Computed values

Calculations on Hf3GeO8 (space group C2/m, No. 12) with PBEsol yield an atomic volume of 12 Å³/atom. Calculations on face-centered cubic platinum with PBEsol yield a near-Fermi-level density of states (DOS, window half-width ≈ 0.4 eV) of 1.488 states/eV per atom, a shear modulus (VRH average) of 66.82 GPa, a Young's modulus (Voigt–Reuss–Hill average) of 186.3 GPa, a single-crystal elastic constant C11 of 364.4 GPa, a single-crystal elastic constant C12 of 257.0 GPa and a single-crystal elastic constant C44 of 77.31 GPa. In experiments on Pt (Fm-3m), the shear modulus is 61 GPa (fcc, commercial purity), the Young's modulus is 171 GPa (298 K, commercially pure), the C11 is 346.7 GPa (single crystal, 300 K), the C12 is 245.8 GPa (single crystal, 300 K, inelastic X-ray scattering) and the C44 is 76 GPa (fcc). With LDA, we obtain for chlorine replacing oxygen (site 1 of 2) in potassium peroxide (space group P-62m, No. 189) (sublattice concentration 1/18) a total magnetic moment per cell of 1 Bohr magnetons and a highest spin magnetic moment among all atomic sites of 0.170 Bohr magnetons. With WC, we obtain for CsCl-type MgPd (space group Pm-3m) (remark: doubtful: it includes the strain energy of another functional's geometry) a formation enthalpy of -0.7 eV atom⁻¹. With HSE06, we obtain for the GaAl2As2Sb(11-20) surface (space group P3m1, No. 156) (t_film = 6.2 Å) an ionisation energy of 5.5 eV. With LDA, we obtain for a neutral Mo vacancy (next to 3 S and 3 Se) in Mo2SSe3 (space group P3m1) (24-atom cell, from the pure elements) (remark: doubtful: it includes the strain energy of another functional's geometry) a formation energy E_f of 5.9 eV. With HSE06, we obtain for an isolated sheet of Hf2Zr2S4TeSe3 (remark: doubtful: it includes the strain energy of another functional's geometry) a mixing enthalpy ΔH_mix with respect to HfZrS2Se2 and HfZrS2Te2 in the same 2D structure of -1.109 meV per atom. With r2SCAN, we obtain for VWSi4 (space group Cmmm) a near-Fermi-level density of states (DOS, window half-width ≈ 0.2 eV) of 0.303 states/eV per atom. With PBE, we obtain for the WC-type tantalum mononitride(11-20) surface (t_film = 5.9 Å) a near-Fermi-level density of states (DOS, window half-width ≈ 0.2 eV) of 0.559 states/eV per atom. Calculations on C15b Be5Au with PW91 yield a near-Fermi-level density of states (DOS, window half-width ≈ 0.4 eV) of 0.150 states/eV per atom. With PBE+D3, we obtain for LiSrB3S6 (space group Cc) a hole conductivity effective mass (directional harmonic mean) of 1.841 m_0. Calculations on O substituting for N in ZrN (space group P63/mmc) (1 in 18) with PBE yield a ΔE_sub of -1.8 eV. With r2SCAN, we obtain for the Ti3Pb(0001) surface (space group P6_3/mmc, No. 194) (t_film = 4.7 Å) a near-Fermi-level density of states (DOS, window half-width ≈ 0.2 eV) of 1.910 states/eV per atom. Calculations on a neutral antimony-on-sulfur antisite (next to 2 Bi and 1 Sb) in a sheet of BiSb3S3Te3 (periodic cell with 20 atoms) with PBE yield a height difference Δz between the highest and lowest atoms of 7.614 Å, a mean radial displacement of the defect's first coordination shell (positive outward) of -0.083 Å and a maximum host-atom displacement Δr_max of 0.438 Å. Calculations on a neutral native aluminum interstitial in aluminum arsenide (space group I-4m2, No. 119) (biaxial ε_∥ = -1% on (001), 32 atoms/cell) with PBEsol yield a calculated highest occupied to lowest unoccupied eigenvalue gap of 0.000 eV. With PBE, we obtain for a neutral germanium monovacancy in argutite (germania) (periodic cell with 24 atoms) (remark: doubtful: the moment doesn't fit the electron count, so bands are partly filled on this k-mesh) a calculated max. energy gap near E_F of 1.452 eV and a calculated highest occupied to lowest unoccupied eigenvalue gap of 0.000 eV. In experiments on undoped GeO2 (rutile, P42/mnm), the band gap is 4.68 eV. Calculations on Ta2NbC3 (space group P-3m1, No. 164) with rev-vdW-DF2 yield a near-Fermi-level density of states (DOS, window half-width ≈ 0.2 eV) of 0.302 states/eV per atom. Calculations on a neutral phosphorus-on-silicon antisite (4-fold site) in Hf3Si3P8 (space group C2, No. 5) (28-atom simulation cell, with respect to the elemental phases) with PET-OMat-S (machine-learned potential) yield a formation energy E_f of 0.4 eV. Calculations on indium replacing molybdenum in TiMoTe4 (space group P-6m2, No. 187) (sublattice concentration 1/4) with LDA (remark: doubtful: it includes the strain energy of another functional's geometry) yield a ΔE_sub of 2.4 eV. With PBEsol, we obtain for a neutral silicon monovacancy (site 4 of 6) in SiGe (space group P1, No. 1) (periodic cell with 24 atoms) a mean radial displacement of the defect's first coordination shell (positive outward) of -0.148 Å and a maximum host-atom displacement Δr_max of 0.354 Å. Calculations on the 4H-germanium(0001) surface (space group P6_3/mmc, No. 194) (H-capped slab of thickness 13.4 Å) with r2SCAN yield a γ (relative to bulk and molecular H2) of 0.273 J m⁻². With PBEsol, we obtain for Ta3Nb3CN5 (space group P4mm, No. 99) an a of 3.076 Å and a unit cell dimension c of 13.44 Å. Calculations on an isolated sheet of Ge4H (Cl-terminated in place of the outermost H) with PBE yield a work function φ of 5.9 eV. With PBE, we obtain for the MgZn3O4(010) surface (space group Cm, No. 8) (t_film = 8.2 Å) an electron affinity of 4.2 eV. With PBE+D3(BJ), we obtain for NaLiBaSrH6 (space group I-4m2, No. 119) a calculated VBM–CBM gap of 2.0 eV. With LDA, we obtain for the (11-20) surface of GaAlInN3 (space group P3m1) (9.1 Å film) a work function φ of 5.0 eV. With PBE, we obtain for a (100)-cut slab of Pt2GeSi (thickness ≈ 7 Å, indexed as {110} in the underlying tetragonal cell, Sn substituted for the outermost Ge) a near-Fermi-level density of states (DOS, window half-width ≈ 0.2 eV) of 0.340 states/eV per atom. Calculations on the Al3BAs4(11-20) surface (space group R3m, No. 160) (t_film = 3.8 Å) with LDA yield a ⟨d_NN⟩ of 2.229 Å, a slab thickness between the outermost nuclei of 2.631 Å and a minimum nearest-neighbour distance of 1.961 Å. With HSE06, we obtain for the (001) surface of CaC2 (space group I4/mmm) (6.3 Å film) a calculated VBM–CBM gap of 3.6 eV. With r2SCAN, we obtain for Li2ClF (space group P4/mmm) an atomic volume of 13 Å³/atom. Calculations on the B33 ZrNi(010) surface (t_film = 9.9 Å) with PBE (remark: doubtful: it includes the strain energy of another functional's geometry) yield a specific surface energy of 1.6 J m⁻². Calculations on the VNbN2(11-20) surface (space group P3m1, No. 156) (t_film = 7.8 Å) with PBE yield a near-Fermi-level density of states (DOS, window half-width ≈ 0.2 eV) of 0.555 states/eV per atom.